DFT results

monoclinic SnPbZn2SeTe3 [#6] by SevenNet-l3i5 (machine-learned potential) => mean atomic volume 32 Å3/atom
tetragonal CO2 [#136], under an applied pressure of 4 GPa by SevenNet-0+D3(BJ) (machine-learned potential) => mean atomic volume 11 Å3/atom; vs experiment: CO2 (Pa-3) at ambient pressure: volume 14.82 Å³/atom (150 K, diffraction)